When RuAl5 (P-62m) is calculated with HISS, the DOS near EF (about ±0.2 eV) is 0.313 states/eV per atom. Measurements on WS2 (R3m) find a volume of 17.74 Å³/atom (diffraction). We ran HSE06+D3(BJ) on tungsten disulfide (WS2) (R-3m, No. 166) and found that its cell volume per atom is 16.4 Å³/atom.